DFT results

## Sr$_2$RuO$_2$S$_2$ [No. 139]
DFT (PBE) results
calculated E$_{gap}$: 0.00 eV

## In$_3$AsSb$_2$ [No. 119], +1.5% biaxial strain in the (100) plane
DFT (PBEsol) results
calculated E$_{gap}$: 0.00 eV

## pyrochlore La$_2$Zr$_2$O$_7$
PET-OMAD-S (machine-learned potential) results
volume per atom: 14.5 A^3/atom
measured: volume 14.35 Å³/atom (diffraction)

## Ag$_2$InTaO$_5$ [No. 99]
r2SCAN+rVV10 results
remark: doubtful: the gap is so narrow that the bands may be crossed or inverted
calculated E$_{gap}$: 0.08 eV

## CuAlTe$_2$ [No. 156]
LDA+U results
volume per atom: 26.9 A^3/atom

## NbW$_3$Se$_8$ [No. 25], -3% biaxial strain in the (010) plane, other dimensions held
DFT (r2SCAN) results
remark: doubtful
DOS near E$_F$ (about ±0.4 eV): 0.275 states/eV per atom

## SrPbSbI [R3m]
rev-vdW-DF2 results
calculated E$_{gap}$: 1.25 eV

## FeB-type TiB
PET-MAD-S 1.6 (machine-learned potential) results
volume per atom: 10.6 A^3/atom
measured: volume 10.67 Å³/atom (diffraction)

## Re$_3$Fe$_3$Ni$_2$ [No. 38]
MACE-MPA-0 (machine-learned potential) results
volume per atom: 12.6 A^3/atom

## Al4PAs3 [P3m1]
PET-OMat-S (machine-learned potential) results
Hill shear modulus: 41.39 GPa
Hill-averaged Young's modulus: 103.4 GPa
elastic modulus C$_{11}$: 128.7 GPa
elastic modulus C$_{12}$: 45.12 GPa
elastic modulus C$_{13}$: 31.28 GPa
elastic modulus C$_{33}$: 145.2 GPa

## MgCo$_7$O$_8$ [No. 156], +1.5% uniaxial strain along [0001], other dimensions held
PBEsol+U results
remark: not the ground state
maximum site-projected spin moment: 2.748 μ_B

## Cr2S3 [R-3], on the lattice of Cr2Se3
AM05 results
maximum site-projected spin moment: 2.752 μ_B
measured: unstrained Cr2S3 (β, R-3): ordered moment 1.72 μB (for Cr, 4.2 K, Cr I site)

## MnCu$_3$ [No. 221]
DFT (PBE) results
remark: not the ground state
volumetric mass density: 7.979 g/cm^3
average distance from each atom to its closest neighbor: 2.624 Å
lattice parameter a: 3.711 Å
avg. NN distance at the Mn site (12 neighbors): 2.624 Å

## TaNb$_4$N$_5$ [No. 12]
optB88-vdW results
volume per atom: 11.0 A^3/atom

## BaSrNI [No. 160]
DFT (PBE) results
K$_0$: 38 GPa

## Ge$_4$S$_3$Se [No. 65]
DFT (PBE) results
volume per atom: 20.9 A^3/atom

## ReSSe, sheet
DFT (r2SCAN) results
remark: doubtful
vacuum work function: 4.46 eV

## shandite-type Pd$_3$Pb$_2$S$_2$, -2% uniaxial strain along [11-20]
PET-MAD-S 1.6 (machine-learned potential) results
E(ε) − E(0): 1.435 meV/atom
axial stress under uniaxial loading (tensile positive): -1.030 GPa

## cubic CsPbBr3 [Pm-3m], -0.75% biaxial strain in the (001) plane
HSE06@PBE results
calculated E$_{gap}$: 1.77 eV

## CoPd [No. 166], +1.5% uniaxial strain along [0001]
DFT (PBE) results
mean strain normal to the load axis: -0.333 %

## antiferrodistortive SrTiO$_3$, -2% biaxial strain in the (001) plane
DFT (PBE) results
calculated E$_{gap}$: 2.07 eV
measured: unstrained SrTiO3 (perovskite, I4/mcm): band gap 3.22 eV (single crystal, 8 K, photoluminescence)

## Si$_6$C$_4$SnGe [No. 1]
DFT (PBEsol) results
remark: doubtful: it relaxed to a cell whose proportions differ from the given one's by over 8%
formation energy from the elements: 0.23 eV per atom

## Sn$_4$GeSi$_3$ [No. 160], -0.5% biaxial strain in the (0001) plane
PET-OMat-S (machine-learned potential) results
volume per atom: 28.1 A^3/atom

## MgCd$_3$Zn$_2$S$_6$ [No. 156], -1% biaxial strain in the (0001) plane
HSE06@PBE results
calculated smallest direct gap: 2.394 eV